compound	symmetry	system	functional	cell volume per atom [A^3/atom]	experiment
HfGeO4 (hafnium germanate)	Pc	-	MACE-MPA-0 (machine-learned potential)	10.7	HfGeO4 (I41/a): volume 10.34 Å³/atom (diffraction)
C2SiV	P3m1	FM spin arrangement	GGA-PBE	11.1	-
Hf2Zr2C3N	R3m	+1% uniaxial strain along [0001]	GGA-PBEsol	12.4	-
Ge2O8SiSn	P-1	(001) plane strained biaxially by +2%	GGA-PBEsol	9.9	-
CSi11	Pm	(001) plane strained biaxially by +1%	GFN1-xTB (tight binding)	20.3	-
8H-ZnS	P63mc	+2.4% biaxial strain in the (0001) plane	Stillinger-Weber (force field)	20.2	unstrained ZnS (8-layer polytype, P63mc): volume 19.71 Å³/atom (diffraction)
AuS2Sb	R-3m	-	GGA-PBEsol	19.8	-
Y2O2Se (yttrium oxyselenide)	P-3m1	+1% strain applied along the [0001] axis	GGA-PBE	17.6	-
BiSbO4 (bismuth antimonate)	P21/c	-	SevenNet-0 (machine-learned potential)	15.3	BiSbO4 (C2/c): volume 12.86 Å³/atom (293 K, diffraction)
Ge4PbSi2Sn	I-4	(001) plane strained biaxially by +1%	GFN1-xTB (tight binding)	26.3	-
ZrSe2 (zirconium diselenide)	Pca21	-	PET-OMAD-S (machine-learned potential)	22.4	-
I3P3Sc8	C2/m	-1% strain applied along the [001] axis	SevenNet-0 (machine-learned potential)	24.1	-
cubic cesium lead fluoride	Pm-3m	-	LAK	22.9	volume 21.77 Å³/atom (diffraction)
S3SeSnZr	P3m1	-	PBE+D3(BJ)	22.9	-
Hf4S2Se3Te3	P3m1	+2% strain applied along the [1-100] axis	PBE+D3(BJ)	25.5	-
HfTiN2	C2	+1.2% biaxial strain in the (001) plane	PET-MAD-S 1.6 (machine-learned potential)	10.8	-
AgSi2	I4/mcm	-	PET-OMat-S (machine-learned potential)	17.5	-
ordered CdS0.6Se0.4	R3m	(0001) plane strained biaxially by +1%	Stillinger-Weber (force field)	26.3	-
HfMoS4	P-6m2	-1.5% biaxial strain in the (0001) plane	PBE+D3(BJ)	18.7	-
Ru2ZrN3	I4/mmm	-	PET-OMat-S (machine-learned potential)	10.6	-
AsIn2N	P-4m2	-	r²SCAN	21.4	-
ordered Al0.75In0.25P	P-43m	-	LDA	21.1	-
W2MoSi6	C222	+0.5% uniaxial strain along [001]	CHGNet 0.3.0 (machine-learned potential)	13.6	-
HgS2Se2Zn3	P3m1	-	GGA-PBE	23.5	-
FeMgO2	R-3m	+1% strain applied along the [1-100] axis	PET-OMat-S (machine-learned potential)	10.2	-
LiZn	Pm-3m	-	GGA-PBE	14.7	LiZn (Fd-3m): volume 15.14 Å³/atom (diffraction)
ordered Cd0.5Hg0.5S	R3m	-	RPBE	27.7	-
BaHf2O6Sr	Amm2	-	SevenNet-0 (machine-learned potential)	14.5	-
V5B2Si	I4/mcm	-1% biaxial strain in the (001) plane	PET-OMat-S (machine-learned potential)	11.1	unstrained V5B2Si (I4/mcm): volume 11.38 Å³/atom (diffraction)
NiRhAsBi	P3m1	-	GGA-PBE	18.2	-
WMo3Te8	Pm	+2% biaxial strain in the (001) plane	PBE+D3(BJ)	24.6	-
AsCHf2	R-3m	-	PET-OMAD-S (machine-learned potential)	15.5	-